Simulation summary

tetragonal Pb2RaAtF5 (P4/nmm) by r2SCAN meta-GGA → mean Bader atomic volume of radium 26.2 Å3, mean Bader atomic volume of lead 23.2 Å3, mean Bader atomic volume of astatine 49.1 Å3, mean Bader atomic volume of fluorine 14.1 Å3
tetragonal GaIn2Mg (P4/mmm) by r2SCAN meta-GGA → elastic modulus c11 68.4 GPa, elastic modulus c12 37.8 GPa, elastic modulus c13 40.0 GPa, elastic modulus c33 65.6 GPa, elastic modulus c44 10.7 GPa, elastic modulus c66 13.7 GPa
cubic BiGa3 (Pm-3m) by r2SCAN meta-GGA → nearest-neighbour Ga–Bi distance 3.17 angstrom, NN Ga–Ga separation 3.17 angstrom
monoclinic SnGa2Au8 (C2/m) by r2SCAN meta-GGA → real relative permittivity (n² − k²) at 633 nm -16, absorptive part ε_2 of the complex permittivity for 633 nm light 18
CaPt3Si (I4mm) by r2SCAN meta-GGA → nearest-neighbour Pt–Si distance 2.25 angstrom, nearest-neighbour Ca–Pt distance 2.98 angstrom
orthorhombic Zn2Co4Mn (Cmmm) by r2SCAN meta-GGA → real relative permittivity (n² − k²) at 633 nm -7.1, absorptive part ε_2 of the complex permittivity for 633 nm light 22
Ba8Bi3PBr4 (R-3m) by r2SCAN+rVV10 → electron occupation of the 5p subshell per barium atom 6.0, VBM-referenced center of mass of the occupied Ba 5p partial DOS -13.49 eV, electron occupation of the 6s subshell per bismuth atom 1.8, VBM-referenced center of mass of the occupied Bi 6s partial DOS -9.09 eV, electron occupation of the 6p subshell per bismuth atom 5.0, VBM-referenced center of mass of the occupied Bi 6p partial DOS -0.58 eV
triclinic C32H26N2O4 (P-1) by r2SCAN+rVV10 → CBM effective mass 1.80 m_e
tetragonal AlGaCu2Ni2Ti2 (P-4m2) by r2SCAN meta-GGA (remark: metallic, and in good metals electrons carry most of the heat) → K/G 2.60, longitudinal sound velocity 5.98 km/s, shear-wave speed c_s 3.02 km/s, Debye-averaged speed of sound 3.38 km/s, T_D 430 K, minimal lattice thermal conductivity (k_min) 1.2 W m⁻¹ K⁻¹
trigonal Cu2KRb3F9 (P-3m1) by r2SCAN meta-GGA → energy above the ground-state hull 29 meV/atom, E_coh 3.74 eV per atom, calculated density 4.24 g/cc
U2ZrS5 (Pnma) by r2SCAN meta-GGA → unsigned on-site spin magnetic moment (U, w/ SOC) 2.42 μB, net μ_spin (SOC) 5.73 μB per formula unit
orthorhombic SnAg2Tl2Te4 (Fmm2), 119Sn Mössbauer parameters by r2SCAN+rVV10 → Sn IS vs. CaSnO3 or SnO2 1.91 mm/s, quadrupolar splitting for Sn 0.11 mm/s, electric field gradient (EFG) V_zz at tin nuclei -1.25 ×10²¹ V/m², tin electric field gradient (EFG) asymmetry parameter 0.65
cubic InIrLi2 (F-43m) by r2SCAN meta-GGA → N(E_F) with SOC 0.32 per eV per atom
AgF2 (Pbcn) by HSE06 hybrid DFT → computed energy gap 2.61 eV [measured: AgF2 (alpha-AgF2, Pbca): band gap = 2.2 eV (ceramic, spectroscopic ellipsometry)]
monoclinic AlSrSb2 (C2/c) by r2SCAN+rVV10 → electron effective mass m_n* (density of states) 1.2 m_e, effective conduction band density of states (300 K) 3.2e+19 cm⁻³, energy distance from the lowest conduction band to the next 0.40 eV, hole eff. mass 0.61 m_e, DOS effective mass m*_DOS (holes) 2.3 m_e, effective density of states at the valence band edge at 300 K 8.6e+19 cm⁻³
tetragonal In2Pt8As (P4/mmm) by r2SCAN meta-GGA → B_0 213 GPa
ScPtIn2 (Cmcm) by r2SCAN meta-GGA → B_0 109 GPa
cubic Al12Mg16Sc (I-43m) by r2SCAN meta-GGA → spectral reflectance R(λ) at 450 nm 82 %, spectral reflectance R(λ) at 550 nm 82 %, spectral reflectance R(λ) at 633 nm 82 %, spectral reflectance R(λ) at 650 nm 82 %
tetragonal SnRu2Y5 (I4/mcm) by r2SCAN meta-GGA → total magnetic moment per atom 0.09 μB/atom
monoclinic Pd8Nb2Ti (C2/m) by r2SCAN meta-GGA → mean imaginary part of the interband dielectric function from 800 to 2500 nm 44
tetragonal InIr3Sc4 (P4/mmm) by r2SCAN meta-GGA → imaginary part of the interband dielectric function at 3 eV 10, imaginary part of the interband dielectric function at 5 eV 15
tetragonal MoCeLi2O4 (I-4m2) by HSE06 hybrid DFT → computed energy gap 2.34 eV
RhPd6Cu (P4/mmm) by r2SCAN meta-GGA → formation energy from the elements 0.00 eV per atom
Sc4AuC3 (P63/mmc) by r2SCAN meta-GGA → Bader partial charge averaged over Sc sites 1.71 e, Bader partial charge averaged over Au sites -0.88 e, Bader partial charge averaged over C sites -1.99 e